Simulation summary

RbCsTeF6 in P3, #143, neutral F vacancy (V_F) (4-fold site), 27-atom cell
functional: mTASK
net μ_spin per cell: 1 μB
largest on-site spin moment: 0.479 μB

V10Ge7 in P-31m, #162
functional: LDA
DOS near E_F (about ±0.4 eV): 0.831 states/eV per atom

Pd12Sc3Sb in P4/mmm, #123, neutral Sc antisite on the Pd site (Sc_Pd) (site 4 of 5), 32-atom cell, from the pure elements
functional: SG4
remark: doubtful: it includes the strain energy of another functional's geometry
formation energy E_f: -0.29 eV

AgCaGe2 in Pnma, #62, Hf-for-Ca substitution (Hf_Ca), 1 in 8
functional: GAM
DOS near E_F (about ±0.4 eV): 0.280 states/eV per atom

scheelite lithium yttrium tetrafluoride, (101) face, 9.3 Å film
functional: PBEsol
remark: doubtful: the cell's symmetry or starting geometry may have kept it from a lower structure
ionization potential: 8.10 eV

V2Al2O7 in C2/c, #15, (001) face, 4.8 Å film
functional: HISS
ionization potential: 8.18 eV

RhNbBaO6 in P312, #149
functional: LDA
remark: doubtful: it includes the strain energy of another functional's geometry
formation energy per atom: -2.35 eV atom⁻¹

Ru2PtCuAl2 in Cmmm, neutral Al-on-Cu antisite, 24-atom cell
functional: HSE06
DOS near E_F (about ±0.4 eV): 0.420 states/eV per atom

ordered Ta0.1875Nb0.8125 in Amm2, #38, W-for-Ta substitution (W_Ta) (next to 6 Nb and 2 Ta), 1 in 6
functional: PBEsol
substitution energy E_sub: -0.15 eV

Ag2LaMg in P63/mmc, #194, (10-10) face, 4.2 Å film
functional: r²SCAN
surface formation energy: 1.14 J m⁻²

Mo3V4 in R-3m, #166
functional: PBEsol
volume per atom: 13.9 Å³/atom

ordered Hf0.5Zr0.25Ti0.25PdGe2 in I4mm, #107
functional: PBEsol
calculated electronic band gap: 0.00 eV

InNaRb2I4 in P2/m, #10, Zn-for-In substitution (Zn_In), 1 in 4
functional: r²SCAN
calculated largest eigenvalue gap in the neighborhood of the Fermi level: 1.287 eV
calculated energy separation between the highest filled and lowest empty states: 0.723 eV

Sn2Ni in Pnma, #62, (010) face, 8.0 Å film
functional: HISS
remark: doubtful: it includes the strain energy of another functional's geometry
surface formation energy: 0.87 J m⁻²

ScVP2O8 in C2/m, neutral O vacancy (site 2 of 3), 36-atom cell
functional: BLYP
net μ_spin per cell: 6 μB
largest on-site spin moment: 1.851 μB

TiSrF5 in C2/c, #15, neutral F self-interstitial (F_i), 28-atom cell, from the pure elements
functional: r2SCAN+rVV10
formation energy E_f: -3.74 eV

ordered Cd0.25Zn0.75S0.75Se0.25 in P3m1, #156, neutral S vacancy (V_S) (next to 3 Cd and 1 Zn), 32-atom cell
functional: PBEsol
calculated largest eigenvalue gap in the neighborhood of the Fermi level: 1.481 eV
calculated energy separation between the highest filled and lowest empty states: 1.481 eV

ZrPS in P4/nmm, #129, (100) face, 3.6 Å film
functional: r2SCAN+SOC
electron work function: 4.78 eV

AlTlLi2S4 in C2, #5
functional: B1WC
calculated electronic band gap: 3.15 eV

ordered NbPtS3Te0.5Se0.5 in Cm, #8
functional: HSE06+D3(BJ)
calculated electronic band gap: 0.00 eV

ordered In0.25Ga0.75Te0.5S0.5 in Pm, #6
functional: rev-vdW-DF2
bulk modulus B_0: 26 GPa

NbNi5 in F-43m, neutral Ni-on-Nb antisite, 24-atom cell
functional: MS-B86bl
DOS near E_F (about ±0.4 eV): 0.996 states/eV per atom
spin polarization ratio near the Fermi energy: -28.98 %
net μ_spin per cell: 6.663 μB
largest on-site spin moment: 1.057 μB

Mg4Zn3 in P63/m, (0001) surface, 4.6 Å film
functional: HSE06
remark: doubtful: the k-mesh, or the interpolation on it, may be too coarse
DOS near E_F (about ±0.2 eV): 0.240 states/eV per atom

Zn6Au6Ca in P6/mmm, #191, neutral Zn antisite on the Au site (Zn_Au) (14-fold site), 39-atom cell, from the pure elements
functional: r²SCAN
formation energy E_f: 0.48 eV

In3Al2P5 in Cm
functional: PET-MAD-S 1.6 (machine-learned potential)
remark: without LO-TO splitting
ω_max(Γ): 421 cm⁻¹

UPd2Si2 in Fmmm, Pt substituting for Pd, 1 in 12
functional: PBEsol
DOS near E_F (about ±0.4 eV): 1.485 states/eV per atom
net μ_spin per cell: 0.000 μB
largest on-site spin moment: 1.859 μB

L12 PtFe3 in Pm-3m, #221
functional: HSE06
DOS near E_F (about ±0.4 eV): 0.637 states/eV per atom
spin polarization ratio near the Fermi energy: -71.73 %
largest on-site spin moment: 3.314 μB
experiment: ordered moment = 2.7 μB (for Fe)

Zn8PdCa3 in C2/m, #12, (100) face, 4.4 Å film
functional: HSE06
DOS near E_F (about ±0.2 eV): 0.465 states/eV per atom

MoVS3Se in Pmm2, neutral Cu interstitial, 24-atom cell
functional: r2SCAN+D3(BJ)
largest displacement of a host atom: 0.173 angstrom

Nb4Ta2As3P3 in Cm, #8, neutral Ta vacancy (V_Ta) (next to 2 As and 4 P), 36-atom cell
functional: MS-PBEl
DOS near E_F (about ±0.4 eV): 0.388 states/eV per atom

ZnSe (zinc monoselenide) in Pmmn, #59, (010) face, 12.3 Å film
functional: r²SCAN
ionization potential: 5.85 eV
experiment: ZnSe (phase not stated): ionisation energy = 6.82 eV (photothreshold)

Fr3As in P63/mmc, neutral H interstitial, 24-atom cell
functional: PBEsol
remark: doubtful
DOS near E_F (about ±0.4 eV): 0.842 states/eV per atom